First-principles data

## Si₂Te (Cmcm)
r2SCAN+rVV10 results
bulk elastic modulus: 38 GPa

## AgAlSSe (Pmm2)
r2SCAN+rVV10 results
bulk elastic modulus: 68 GPa

## normal spinel magnesium aluminium oxide
r2SCAN+rVV10 results
bulk elastic modulus: 203 GPa
measured: bulk modulus 197.4 GPa (293 K, resonant sphere technique)

## Ca4O(PO4)2 (P21)
r2SCAN results
bulk elastic modulus: 85 GPa

## O₁₃Te₅Y₂ (P1̄)
r2SCAN+U results
bulk elastic modulus: 38 GPa

## alpha-CoSn₃
r2SCAN+rVV10 results
bulk elastic modulus: 68 GPa

## Ca2MnF6 (P42/mnm)
r2SCAN+U results
bulk elastic modulus: 79 GPa

## zinc-blende GaN (F-43m)
r2SCAN+rVV10 results
bulk elastic modulus: 200 GPa
measured: GaN (hexagonal, P63mc): bulk modulus 188 GPa